Simulation summary

At the vdW-DF-cx level, OSn (Cmce, orthorhombic) (Cmc21 symmetry before relaxation) (remark: doubtful: it includes the strain energy of another functional's geometry) shows an energy relative to the Cmce structure of -0.020 meV/atom.

At the SCAN level, KLaSi4 (Pmmm, orthorhombic) (remark: doubtful: it includes the strain energy of another functional's geometry) shows an energy of formation of -0.2 eV per atom.

According to PBEsol, S5TaV (Cmcm, orthorhombic) (at 6 GPa) has a density of states within about 0.4 eV of the Fermi level of 0.509 states/eV per atom.

According to PBE, Ag4Bi (Ccce, orthorhombic) has a density of 9.657 g/cm³, a mean distance to the nearest neighbour of 2.878 Å, a lattice constant a of 5.709 Å, a lattice constant b of 15.39 Å, a lattice constant c of 5.013 Å and a mean distance from the Bi site to its 4 nearest neighbours of 2.987 Å.

Experiment gives unstrained BaO2 (C11, I4/mmm) a static permittivity of 10.7 (at 2 MHz). According to PBEsol, CaC2-type BaO2 (+0.8% equibiaxial strain in (100)) has a static permittivity of 16.

At the PBE level, GeSiTiZr (Pmmm, orthorhombic) shows a volume of 17 Å³ per atom.

According to LDA, Mn3Ni2PtSb3 (P3m1, trigonal) (remark: doubtful: it includes the strain energy of another functional's geometry) has an energy of formation of 0.0 eV per atom.

At the PBE level, Si4TiW2Zr (Pm, monoclinic) (-1.5% equibiaxial strain in (001)) shows a volume of 15 Å³ per atom.

At the PBEsol level, Sc3Al2InN6 (C2/m) shows a mean distance from the In site to its 6 nearest neighbours of 2.283 Å.

At the LDA level, AlAs4Ga2In (Cm, monoclinic) shows a density of 5.136 g/cm³, a mean distance to the nearest neighbour of 2.454 Å, a lattice constant a of 15.03 Å, a lattice constant b of 4.034 Å, a lattice constant c of 6.999 Å and a β of the conventional cell of 117.7 °.

According to PBE+D3, trigonal Te (at 1.5 GPa) has a lowest optical phonon at the zone centre (negative if imaginary) of 82.26 cm⁻¹.

According to SevenNet-l3i5 (machine-learned potential), CCd4F4 (I4/mmm, tetragonal) has an energy of formation of -1.2 eV per atom.

As measured, MgZn2O3 (alloy, P63mc) has a band gap of 3.99 eV (film, optical transmission). According to PBEsol, MgZn2O3 (P3m1) (at 16 GPa) has a calculated smallest direct gap of 1.396 eV.

According to PBEsol, a two-dimensional (2D) nanosheet of ordered W0.5Mo0.5O3 (strained -2% along both in-plane axes) has a mean electron mass of 0.36 electron masses.

Experimentally, unstrained LaO3Ti (orthorhombic, Pnma) has an ordered moment of 0.46 μB (for Ti). At the r2SCAN level, LaO3Ti (P3m1, trigonal) (at the lattice parameters of LaScO3) shows a density of states at the Fermi level of 0.411 states/eV per atom, a spin polarisation near the Fermi level of 100 % and a largest spin moment on one atom of 0.703 μB.

At the MACE-MPA-0 (machine-learned potential) level, HfO6SiSr2 (Fm-3m, cubic) shows an energy of formation of -3.3 eV per atom.

According to PET-MAD-S 1.6 (machine-learned potential), Ag2F5Li3 (I4/mmm, tetragonal) (at 1.5 GPa) (remark: doubtful: it relaxed to a cell whose proportions differ from the given one's by over 8%) has a volume of 11 Å³ per atom.

In the lab, Gd2O3 (cubic, Ia-3) shows a band gap of 5.4 eV. At the LAK level, Gd2O3 (P6/mmm, hexagonal) shows a calculated band gap of 1.9 eV.

According to GW (G0W0@PBE), CaSe2 (I4/mmm, tetragonal) has a calculated band gap of 1.1 eV.

At the PBEsol level, Sc3InAlN5 (R3m) (remark: doubtful: it includes the strain energy of another functional's geometry) shows an energy of formation of -1.7 eV per atom.

At the rVV10 level, MoS2Te2V (P3m1, trigonal) shows a density of states within about 0.2 eV of the Fermi level of 0.294 states/eV per atom, a spin polarisation near the Fermi level of -55.80 % and a largest spin moment on one atom of 0.662 μB.

Measurements on Si0.8C0.2 (alloy, amorphous) find a band gap of 2.0 eV (film, plasma-deposited from SiH4 and C2H4). According to PBE, CSi4 (C2/m, monoclinic) (at 6 GPa) has a calculated band gap of 0.0 eV.

At the PW91 level, CuFe2Co2Ni7 (P-4m2) shows a density of states within about 0.4 eV of the Fermi level of 0.964 states/eV per atom, a spin polarisation near the Fermi level of -54.93 % and a largest spin moment on one atom of 2.657 μB.

At the LDA level, Na2HgO2 (I4/mmm) (+1.6% biaxial strain in the (001) plane) (remark: doubtful) shows a hole mass (harmonic mean over directions) of 1.722 m_e.

At the RPBE level, CoFe3MnPd3 (Pmm2, orthorhombic) shows a density of states within about 0.2 eV of the Fermi level of 0.857 states/eV per atom, a spin polarisation near the Fermi level of -66.77 % and a largest spin moment on one atom of 3.714 μB.

According to r2SCAN+rVV10, AuCu3Sn4 (C2, monoclinic) (-0.5% equibiaxial strain in (001)) has a calculated band gap of 0.0 eV.

According to LDA, AlIn2N3 (Immm, orthorhombic) has a calculated band gap of 0.9 eV.

According to SevenNet-l3i5+D3(BJ) (machine-learned potential), InP ((001) plane strained biaxially by +2.4%, remaining dimensions unchanged) has a lowest optical phonon at the zone centre (negative if imaginary) of 321.6 cm⁻¹.

At the PET-MAD-S 1.6 (machine-learned potential) level, NbSe8Ta2W (P-1, triclinic) shows a bulk modulus of 71 GPa.

According to r2SCAN, GeTeTh (I4/mmm, tetragonal) has a lowest optical phonon at the zone centre (negative if imaginary) of -113.2 cm⁻¹.

According to PBEsol, Nb2CoInS2 (Pm) has a density of states within about 0.2 eV of the Fermi level of 0.471 states/eV per atom.

At the PBE level, ordered ZnS0.5Se0.5 (R3m, rhombohedral) (+1.2% uniaxial strain parallel to [0001]) shows a calculated band gap of 1.2 eV.